| formula | symmetry | system | theory | remark | result | expt. |
|---|---|---|---|---|---|---|
| chalcopyrite ZnSiSb₂ | - | - | DFT (r2SCAN) | - | mean electron mass 0.16 electron masses | - |
| monoclinic Y₂ScAg₃O₆ | C2/m, #12 | - | DFT (PBEsol) | - | static permittivity 11.7 | - |
| rhombohedral Pb₄CdSTe₄ | R3m, #160 | - | hybrid DFT (HSE06) | - | lattice constant a 4.469 Å; lattice constant c 54.56 Å; density 7.833 g/cm³; mean distance to the nearest neighbour 3.117 Å; shortest distance from Pb to its first shell of neighbours 3.023 Å; longest distance from Pb to its first shell of neighbours 3.252 Å | - |
| tetragonal IrTaO₄ | I4₁md, #109 | - | DFT (r2SCAN) | - | hole mass (harmonic mean over directions) 1.242 m_e | - |
| tetragonal AgGaSe₂ | P-4m2, #115 | uniaxially strained by +1.6% along [110] | evGW0@r2SCAN | - | calculated band gap 0.84 eV | unstrained AgGaSe2 (I-42d): band gap 1.77 eV (optical transmission edge) |
| cubic ScTaAl₄ | F-43m, #216 | - | HISS | - | density of states within about 0.2 eV of the Fermi level 0.146 states/eV per atom | - |
| orthorhombic BaZnOSe | Cmcm, #63 | - | DFT-LDA | doubtful: it includes the strain energy of another functional's geometry | energy of formation -1.89 eV per atom | - |
| tetragonal Zr₅Hg | P4/mmm, #123 | - | MS-PBEl | - | density of states within about 0.2 eV of the Fermi level 1.173 states/eV per atom | - |
| tetragonal LiCuInAlTe₄ | I-4, #82 | uniaxial strain ∥ [110]: +3%, transverse dimensions constant | PET-MAD-S 1.6 (machine-learned potential) | - | energy relative to the unstrained cell 5.069 meV/atom; uniaxial stress, positive in tension 1.785 GPa | - |
| cubic HfScZn₂ | Fm-3m, #225 | - | rSCAN | - | volume 18.0 Å³ per atom | - |
| IrNiGe2 | Pmc21 | - | DFT (PBEsol) | - | volume 14.3 Å³ per atom | - |
| tetragonal CoAlGe | P4/nmm, #129 | -1% (110) biaxial strain | hybrid DFT (HSE06) | - | density of states within about 0.2 eV of the Fermi level 0.248 states/eV per atom; spin polarisation near the Fermi level 4.52 %; largest spin moment on one atom 0.891 μB; energy relative to the unstrained cell 2.528 meV/atom; mean in-plane stress, positive in tension -2.963 GPa | - |
| SrZrO3 | C2/m | - | DFT (r2SCAN) | - | lattice constant a 11.80 Å; lattice constant b 3.872 Å; lattice constant c 6.754 Å; density 4.912 g/cm³; mean distance to the nearest neighbour 2.108 Å; β of the conventional cell 96.30 ° | SrZrO3 (Pnma): density 5.52 g/cm³ (theoretical (X-ray) density, alternative report) |
| LiCuSe | F-43m | - | DFT-LDA | - | calculated smallest direct gap 0.242 eV | - |
| trigonal Mg₂CdZn₃O₆ | P3m1, #156 | - | hybrid DFT (HSE06) | - | lattice constant a 3.052 Å; lattice constant c 15.05 Å; density 6.195 g/cm³; mean distance to the nearest neighbour 2.143 Å | - |
| cubic Cs₂SiCl₆ | Fm-3m, #225 | - | MVS | - | mean electron mass 0.76 electron masses | - |